DFT results

## ordered Sc₀.₄In₀.₄Al₀.₂N (C2/m, no. 12)
DFT (r2SCAN) results
computed Eg: 1.96 eV

## Nb₂Zr₄CN₅ (P3̄m1, no. 164)
DFT (LDA) results
computed Eg: 0.00 eV

## CuS (Pmmn)
rVV10 results
computed Eg: 0.00 eV

## AlCl₃ (C2/m, no. 12), at 4 GPa
PBE+D3 results
computed Eg: 4.83 eV

## TiMoTe₄ (P3̄m1, no. 164), on the lattice of HfTiTe4
DFT (r2SCAN) results
computed Eg: 0.00 eV

## Ga₇Te₁₀ (R32, no. 155), +2.4% uniaxial strain along [1-100], other dimensions held
DFT (r2SCAN) results
computed Eg: 1.13 eV

## Ru₂LaSi₂ (I4/mmm, no. 139)
WC results
computed Eg: 0.00 eV
observed: band gap 0 eV (ThCr2Si2 type, a metal, no gap)

## InGaPAs (P3m1)
DFT (PBE) results
computed Eg: 0.38 eV

## anatase-type ZrO2 (I41/amd), +3% biaxial strain in the (001) plane, other dimensions held
HSE06@PBE results
computed Eg: 5.60 eV
observed: unstrained ZrO2 (P21/c): band gap 5.5 eV

## Fe₃Co (P4/mmm, no. 123), +1.5% biaxial strain in the (001) plane
DFT (PBE) results
computed Eg: 0.00 eV

## zinc-blende Si₀.₅Ge₀.₅
WC results
computed Eg: 0.48 eV
observed: Si0.5Ge0.5 (alloy, amorphous): optical gap 1.45 eV (film, hydrogenated a-Si,Ge:H, about 50 at.% Ge, glow discharge, Tauc plot)

## Al3P2As (P3m1)
GW (G0W0 from LDA) results
computed Eg: 1.85 eV

## RuFe3C4 (R3), +3.38% shear strain between [11-20] and [1-100]
GW (G0W0 from PBE) results
computed Eg: 0.28 eV

## hexagonal La₂O₂S, +2.25% shear strain between [11-20] and [1-100]
HSE06@PBE results
computed Eg: 4.44 eV

## rhombohedral perovskite NbKO₃, -1% biaxial strain in the (0001) plane
hybrid DFT (HSE06) results
computed Eg: 3.89 eV

## ordered AgLiTa₁.₅Nb₀.₅O₆ (R3, no. 146)
HSE06@PBE results
computed Eg: 4.08 eV

## PtS₂, two-dimensional crystal, +1% biaxial strain in its plane
PBE+SOC results
computed Eg: 1.72 eV

## ordered Hg₀.₅Zn₀.₅S₀.₅Se₀.₅ (R3m, no. 160)
PBEsol0 results
computed Eg: 1.18 eV

## Mg3ZnO4 (Pm-3m), at 15 GPa
HSE06@PBE results
computed Eg: 4.76 eV

## LaB6 (Pm-3m)
optB88-vdW results
computed Eg: 0.00 eV

## Na4SiO4 (P-1), -3% uniaxial strain along [010]
DFT (PBEsol) results
computed Eg: 3.11 eV

## SiGe5 (I-4m2), at 1.5 GPa
HSE06@PBE results
computed Eg: 0.94 eV

## β-Si3N4 (P63/m)
hybrid DFT (HSE06) results
computed Eg: 5.74 eV
observed: Si3N4 (amorphous): band gap 5.0 eV (approximate value)

## C15 Cr₂Nb (Fd3̄m, no. 227), +2% biaxial strain in the (111) plane, other dimensions held
DFT (PBE) results
computed Eg: 0.00 eV

## SnTiSr₂O₆ (I4/m, no. 87)
rev-vdW-DF2 results
computed Eg: 2.75 eV

## InGaAl2O6 (R3)
PBE0@PBE results
computed Eg: 5.33 eV

## ordered Mg₀.₅Cd₀.₅Se₀.₇₅Te₀.₂₅ (P3m1, no. 156), +2.4% biaxial strain in the (0001) plane
PBE0 results
computed Eg: 2.53 eV

## Zn₃PBi (Pmmm, no. 47), at 16 GPa
DFT (r2SCAN) results
computed Eg: 0.00 eV

## InAlPAs (Pmm2), +2.4% biaxial strain in the (001) plane, other dimensions held
PBE0 results
computed Eg: 1.97 eV

## TaScBa₂O₆ (P4/mmm, no. 123)
GW (G0W0 from PBE) results
computed Eg: 2.51 eV
observed: TaScBa2O6 (Fm-3m): band gap 4.66 eV (powder, diffuse reflectance)

## β-pyrochlore Os₂CsO₆, +1.5% biaxial strain in the (001) plane
DFT (PBEsol) results
computed Eg: 0.00 eV
observed: unstrained Os2CsO6 (β-pyrochlore, Fd-3m): band gap 0 eV (a metal, no gap)

## ScAuGe (P63mc)
PBE+SOC results
computed Eg: 0.00 eV